{"compound": "KCu3O2", "space_group": "P-3m1", "method": "HSE06", "calculated VBM–CBM gap [eV]": 2.72}
{"compound": "tetragonal potassium sodium copper telluride KNa2Cu3Te3", "space_group": "P4/nmm, no. 129", "method": "HSE06", "calculated VBM–CBM gap [eV]": 1.72}
{"compound": "orthorhombic zinc manganese oxide Zn2MnO3", "space_group": "Cmc21, no. 36", "method": "HSE06", "calculated VBM–CBM gap [eV]": 1.99}
{"compound": "LaCu4Fe3O12", "space_group": "Im-3", "method": "r2SCAN", "calculated VBM–CBM gap [eV]": 0.00}
{"compound": "rhombohedral lanthanum iridium hydride LaIrH6", "space_group": "R-3m, no. 166", "method": "HSE06", "calculated VBM–CBM gap [eV]": 3.56}
{"compound": "tetragonal calcium titanium oxide Ca4Ti3O10", "space_group": "I4/mmm, no. 139", "method": "PBE", "calculated VBM–CBM gap [eV]": 1.86}
{"compound": "orthorhombic ordered Mg0.75Zn0.25S", "space_group": "Pmn21, no. 31", "method": "DD-r2SCANH with spin-orbit coupling", "calculated VBM–CBM gap [eV]": 5.24}
{"compound": "orthorhombic B1 Cu1 S2", "space_group": "Pna21, no. 33", "observed": "B1 Cu1 S2 (I-42d): band gap = 3.61 eV (powder, UV-Vis diffuse reflectance)", "method": "HSE06", "calculated VBM–CBM gap [eV]": 3.31}
{"compound": "orthorhombic cesium radium chloride CsRaCl3", "space_group": "Pnma, no. 62", "method": "r2SCAN+rVV10", "calculated VBM–CBM gap [eV]": 5.33}
{"compound": "Ge2As2Se5", "space_group": "P-3m1", "method": "HSE06", "calculated VBM–CBM gap [eV]": 0.74}
{"compound": "tetragonal Al1 Na1 O8 Si3", "space_group": "P-4, no. 81", "method": "DD-r2SCANH", "calculated VBM–CBM gap [eV]": 9.93}
{"compound": "tetragonal Ag1 B1 Be2 S4", "space_group": "I-42m, no. 121", "method": "HSEsol", "calculated VBM–CBM gap [eV]": 3.10}
{"compound": "Y2B3C5", "space_group": "Pmc21", "method": "PBE", "calculated VBM–CBM gap [eV]": 0.00}
{"compound": "tetragonal ordered AlSb0.5As0.5", "space_group": "P-4m2, no. 115", "method": "HSEsol", "calculated VBM–CBM gap [eV]": 1.28}
{"compound": "tetragonal thallium gallium ditelluride", "space_group": "I4/mcm, no. 140", "observed": "band gap = 1.2 eV (indirect)", "method": "HSEsol", "calculated VBM–CBM gap [eV]": 0.76}
{"compound": "ThNi4Pt", "space_group": "Cmmm", "method": "r2SCAN", "calculated VBM–CBM gap [eV]": 0.00}